tetragonal Rb2GeBr2I2 (space group I4/mmm, no. 139) was studied in HSE06, where its lattice constant a equals 5.536 angstrom, its unit cell dimension c equals 18.50 angstrom, its crystallographic density Dx equals 3.851 g/cm³, its mean distance to the closest neighbouring atom equals 3.109 angstrom, its shortest center-to-vertex distance in the Ge coordination polyhedron equals 2.768 angstrom and its d_max from Ge to its first coordination shell equals 3.011 angstrom.

La4OsRhFe2Si8 (space group Cm) (+1% biaxial strain in the (001) plane) was studied in r2SCAN, where its lattice constant a equals 8.549 angstrom, its unit cell dimension b equals 8.268 angstrom, its unit cell dimension c equals 8.785 angstrom, its crystallographic density Dx equals 6.534 g/cm³, its mean distance to the closest neighbouring atom equals 2.567 angstrom and its shortest center-to-vertex distance in the Rh coordination polyhedron equals 2.339 angstrom.

monoclinic W4Te7Se (space group Cm, no. 8) was studied in r2SCAN+rVV10, where its lattice constant a equals 28.97 angstrom, its unit cell dimension b equals 3.514 angstrom, its unit cell dimension c equals 6.083 angstrom, its crystallographic density Dx equals 9.366 g/cm³, its mean distance to the closest neighbouring atom equals 2.679 angstrom and its lattice parameter β (conventional cell) equals 102.1 deg.

Within r2SCAN, α-NiS (space group P63/mmc, no. 194) (-1.5% isotropic strain within the (0001) plane) is found to have a lattice constant a of 3.362 angstrom, a unit cell dimension c of 5.292 angstrom, a crystallographic density Dx of 5.820 g/cm³, a mean distance to the closest neighbouring atom of 2.349 angstrom, a shortest center-to-vertex distance in the Ni coordination polyhedron of 2.349 angstrom and a d_max from Ni to its first coordination shell of 2.646 angstrom. In the lab, unstrained NiS (NiAs type, P63/mmc) shows a density of 5.5 g/cm³. In the lab, unstrained NiS (β, hexagonal, P63/mmc) shows a = 9.62 Å.

Within r2SCAN+D3(BJ), monoclinic C18H8N4Te2 (space group C2/m, no. 12) (-1% isotropic strain within the (001) plane) is found to have a lattice constant a of 10.94 angstrom, a unit cell dimension b of 18.75 angstrom, a unit cell dimension c of 3.355 angstrom, a crystallographic density Dx of 2.602 g/cm³, a mean distance to the closest neighbouring atom of 1.272 angstrom and a shortest center-to-vertex distance in the N coordination polyhedron of 1.302 angstrom.

tetragonal Pb2Mg2SSe3 (space group P4mm, no. 99) (+1.5% isotropic strain within the (110) plane) was studied in HSE06, where its lattice constant a equals 4.171 angstrom, its unit cell dimension c equals 11.67 angstrom, its crystallographic density Dx equals 5.990 g/cm³, its mean distance to the closest neighbouring atom equals 2.681 angstrom, its shortest center-to-vertex distance in the Se coordination polyhedron equals 2.647 angstrom and its d_max from Se to its first coordination shell equals 3.506 angstrom.

CrPd3 (space group I4/mmm) (-2.4% biaxial strain in the (001) plane) was studied in PBEsol, where its lattice constant a equals 3.752 angstrom, its unit cell dimension c equals 15.70 angstrom, its crystallographic density Dx equals 11.15 g/cm³, its mean distance to the closest neighbouring atom equals 2.653 angstrom, its shortest center-to-vertex distance in the Pd coordination polyhedron equals 2.653 angstrom and its d_max from Pd to its first coordination shell equals 2.729 angstrom.

orthorhombic C2N2S (space group Pbca, no. 61) (+3% isotropic strain within the (100) plane) was studied in r2SCAN+D3(BJ), where its lattice constant a equals 6.439 angstrom, its unit cell dimension b equals 12.62 angstrom, its unit cell dimension c equals 8.682 angstrom, its crystallographic density Dx equals 1.584 g/cm³, its mean distance to the closest neighbouring atom equals 1.264 angstrom and its shortest center-to-vertex distance in the N coordination polyhedron equals 1.157 angstrom. As measured, C2N2S (Pbca) has a = 6.87, b = 12.84, c = 8.56 Å (diffraction, on the paper's own axes).

Within PBEsol, tetragonal UCo5Si3 (space group P4/mmm, no. 123) is found to have a lattice constant a of 3.774 angstrom, a unit cell dimension c of 7.730 angstrom, a crystallographic density Dx of 9.305 g/cm³, a mean distance to the closest neighbouring atom of 2.348 angstrom, a shortest center-to-vertex distance in the Si coordination polyhedron of 2.238 angstrom and a d_max from Si to its first coordination shell of 2.674 angstrom.

Within r2SCAN, MnNi2Al3 (space group P4/mmm) is found to have a lattice constant a of 2.815 angstrom, a unit cell dimension c of 9.407 angstrom, a crystallographic density Dx of 5.642 g/cm³ and a mean distance to the closest neighbouring atom of 2.505 angstrom.

orthorhombic AsO2 (space group Pmna, no. 53) (under 6 GPa) was studied in r2SCAN+D3(BJ), where its lattice constant a equals 5.953 angstrom, its unit cell dimension b equals 4.839 angstrom, its unit cell dimension c equals 5.001 angstrom, its crystallographic density Dx equals 4.930 g/cm³, its mean distance to the closest neighbouring atom equals 1.772 angstrom and its shortest center-to-vertex distance in the As coordination polyhedron equals 1.765 angstrom.

Within r2SCAN, CuTa2Sb3 (space group P-4m2) is found to have a lattice constant a of 3.755 angstrom, a unit cell dimension c of 8.373 angstrom, a crystallographic density Dx of 11.12 g/cm³ and a mean distance to the closest neighbouring atom of 2.791 angstrom.

Ta4CoCu3Al4 (space group Amm2) (at 20 GPa) was studied in r2SCAN, where its lattice constant a equals 7.791 angstrom, its unit cell dimension b equals 4.864 angstrom, its unit cell dimension c equals 8.240 angstrom, its crystallographic density Dx equals 11.50 g/cm³, its mean distance to the closest neighbouring atom equals 2.471 angstrom and its shortest center-to-vertex distance in the Co coordination polyhedron equals 2.315 angstrom.

Within r2SCAN+D3(BJ), 1T'-TaTe2 (space group C2/m) is found to have a lattice constant a of 14.82 angstrom, a unit cell dimension b of 3.660 angstrom, a unit cell dimension c of 9.446 angstrom, a crystallographic density Dx of 9.100 g/cm³, a mean distance to the closest neighbouring atom of 2.736 angstrom and a lattice parameter β (conventional cell) of 111.2 deg. In experiments on it, a = 14.76, b = 3.63, c = 9.32 Å (X-ray diffraction at room temperature, on the paper's own axes) and the density is 9.4 g/cm³.

tetragonal Fe2CoAlC (space group P4/mmm, no. 123) (under 1.5 GPa) was studied in PBEsol, where its lattice constant a equals 3.692 angstrom, its unit cell dimension c equals 3.688 angstrom, its crystallographic density Dx equals 6.924 g/cm³, its mean distance to the closest neighbouring atom equals 1.998 angstrom, its shortest center-to-vertex distance in the Al coordination polyhedron equals 2.609 angstrom and its d_max from Al to its first coordination shell equals 2.611 angstrom.

β1-Cu3Al (uniaxially strained by +0.5% along [111]) was studied in r2SCAN, where its lattice constant a equals 5.790 angstrom, its crystallographic density Dx equals 7.446 g/cm³, its mean distance to the closest neighbouring atom equals 2.504 angstrom, its shortest center-to-vertex distance in the Cu coordination polyhedron equals 2.504 angstrom, its d_max from Cu to its first coordination shell equals 2.517 angstrom and its mean ε_trans equals -0.103 %. As measured, unstrained Cu3Al (DO_3, Fm-3m) has a = 5.84 Å.

orthorhombic NiAl3 (space group Pmmm, no. 47) (+0.8% isotropic strain within the (001) plane) was studied in r2SCAN, where its lattice constant a equals 2.805 angstrom, its unit cell dimension b equals 3.656 angstrom, its unit cell dimension c equals 5.389 angstrom, its crystallographic density Dx equals 4.195 g/cm³, its mean distance to the closest neighbouring atom equals 2.605 angstrom and its shortest center-to-vertex distance in the Ni coordination polyhedron equals 2.633 angstrom. In experiments on unstrained NiAl3 (Pnma), the density is 3.957 g/cm³ (X-ray).

cubic Cu3AsS4 (space group P-43m, no. 215) was studied in r2SCAN, where its lattice constant a equals 5.258 angstrom, its crystallographic density Dx equals 4.498 g/cm³ and its mean distance to the closest neighbouring atom equals 2.273 angstrom. Experiment gives Cu3AsS4 (enargite, Pmn21) a density of 4.37 g/cm³.

orthorhombic CrIr2Co (space group Pmmn, no. 59) was studied in PBEsol, where its lattice constant a equals 4.117 angstrom, its unit cell dimension b equals 5.308 angstrom, its unit cell dimension c equals 4.506 angstrom, its crystallographic density Dx equals 16.70 g/cm³ and its mean distance to the closest neighbouring atom equals 2.529 angstrom.

monoclinic Pd5NiGe4 (space group Pm, no. 6) (uniaxially strained by -0.75% along [100]) was studied in r2SCAN, where its lattice constant a equals 6.510 angstrom, its unit cell dimension b equals 3.263 angstrom, its unit cell dimension c equals 7.329 angstrom, its crystallographic density Dx equals 9.401 g/cm³, its mean distance to the closest neighbouring atom equals 2.443 angstrom and its shortest center-to-vertex distance in the Pd coordination polyhedron equals 2.451 angstrom.

Within r2SCAN, hexagonal Mo2AlN (space group P63/mmc, no. 194) (+1% isotropic strain within the (11-20) plane) is found to have a lattice constant a of 2.847 angstrom, a unit cell dimension c of 14.81 angstrom, a crystallographic density Dx of 7.516 g/cm³, a mean distance to the closest neighbouring atom of 2.316 angstrom, a shortest center-to-vertex distance in the N coordination polyhedron of 2.156 angstrom and a d_max from N to its first coordination shell of 2.175 angstrom.

trigonal BaTiRuO6 (space group P-31m, no. 162) was studied in r2SCAN, where its lattice constant a equals 5.265 angstrom, its unit cell dimension c equals 11.07 angstrom, its crystallographic density Dx equals 4.776 g/cm³, its mean distance to the closest neighbouring atom equals 2.002 angstrom, its shortest center-to-vertex distance in the Ru coordination polyhedron equals 1.919 angstrom and its d_max from Ru to its first coordination shell equals 1.919 angstrom.

rhombohedral Pt2Au3 (space group R-3m, no. 166) (under 4 GPa) was studied in r2SCAN, where its lattice constant a equals 2.827 angstrom, its unit cell dimension c equals 35.22 angstrom, its crystallographic density Dx equals 20.06 g/cm³, its mean distance to the closest neighbouring atom equals 2.827 angstrom, its shortest center-to-vertex distance in the Au coordination polyhedron equals 2.827 angstrom and its d_max from Au to its first coordination shell equals 2.902 angstrom.

rhombohedral PdAg6 (space group R-3m, no. 166) (under 10 GPa) was studied in r2SCAN, where its lattice constant a equals 4.474 angstrom, its unit cell dimension c equals 19.19 angstrom, its crystallographic density Dx equals 11.29 g/cm³, its mean distance to the closest neighbouring atom equals 2.726 angstrom and its average distance from the Pd site to its 8 nearest neighbors equals 2.737 angstrom.

tetragonal LiIn5S4Se4 (space group P-42m, no. 111) (uniaxially strained by +1% along [110]) was studied in r2SCAN, where its lattice constant a equals 5.729 angstrom, its unit cell dimension c equals 11.53 angstrom, its crystallographic density Dx equals 4.498 g/cm³, its mean distance to the closest neighbouring atom equals 2.502 angstrom, its shortest center-to-vertex distance in the Li coordination polyhedron equals 2.441 angstrom and its d_max from Li to its first coordination shell equals 2.445 angstrom.

CrO2Cl2 (space group P21) (at 1.5 GPa) was studied in HSE06+D3, where its lattice constant a equals 6.243 angstrom, its unit cell dimension b equals 4.801 angstrom, its unit cell dimension c equals 6.922 angstrom, its crystallographic density Dx equals 2.584 g/cm³, its mean distance to the closest neighbouring atom equals 1.764 angstrom and its shortest center-to-vertex distance in the O coordination polyhedron equals 1.550 angstrom.

Within r2SCAN+D3(BJ), monoclinic NbWMoSe6 (space group Cm, no. 8) (under 2 GPa) is found to have a lattice constant a of 12.56 angstrom, a unit cell dimension b of 3.342 angstrom, a unit cell dimension c of 9.921 angstrom, a crystallographic density Dx of 7.801 g/cm³, a mean distance to the closest neighbouring atom of 2.526 angstrom and a shortest center-to-vertex distance in the Mo coordination polyhedron of 2.521 angstrom.

tetragonal MgCd2Hg2Se5 (space group I-4m2, no. 119) (+1.6% isotropic strain within the (001) plane) was studied in HSE06, where its lattice constant a equals 4.403 angstrom, its unit cell dimension c equals 29.82 angstrom, its crystallographic density Dx equals 6.003 g/cm³, its mean distance to the closest neighbouring atom equals 2.650 angstrom, its shortest center-to-vertex distance in the Cd coordination polyhedron equals 2.669 angstrom and its d_max from Cd to its first coordination shell equals 2.672 angstrom.

chalcopyrite AgGaSe2 was studied in HSE06, where its lattice constant a equals 6.023 angstrom, its unit cell dimension c equals 11.06 angstrom, its crystallographic density Dx equals 5.555 g/cm³, its mean distance to the closest neighbouring atom equals 2.484 angstrom, its shortest center-to-vertex distance in the Ag coordination polyhedron equals 2.664 angstrom and its d_max from Ag to its first coordination shell equals 2.664 angstrom. In the lab, it shows a = 5.992, c = 10.886 Å (chalcopyrite) and a density of 5.71 g/cm³ (single crystal).

Within PBEsol, tetragonal NiCo6Al (space group P4/mmm, no. 123) is found to have a lattice constant a of 3.479 angstrom, a unit cell dimension c of 7.034 angstrom, a crystallographic density Dx of 8.566 g/cm³ and a mean distance to the closest neighbouring atom of 2.442 angstrom.

Within HSE06, stannite Cu2ZnSiTe4 (space group I-42m, no. 121) (-1.5% isotropic strain within the (110) plane) is found to have a lattice constant a of 5.977 angstrom, a unit cell dimension c of 11.80 angstrom, a crystallographic density Dx of 5.761 g/cm³, a mean distance to the closest neighbouring atom of 2.552 angstrom, a shortest center-to-vertex distance in the Te coordination polyhedron of 2.526 angstrom and a d_max from Te to its first coordination shell of 2.684 angstrom. In the lab, unstrained Cu2ZnSiTe4 (stannite, I-42m) shows a density of 5.77 g/cm³ (300 K, X-ray). In the lab, unstrained Cu2ZnSiTe4 (tetragonal, I-42m) shows a = 5.972 Å.

Within PBEsol, ZnTe (space group P42/mnm) is found to have a lattice constant a of 7.402 angstrom, a unit cell dimension c of 4.310 angstrom, a crystallographic density Dx of 5.428 g/cm³ and a mean distance to the closest neighbouring atom of 2.610 angstrom. Measurements on ZnTe (zincblende, F-43m) find a density of 5.7 g/cm³.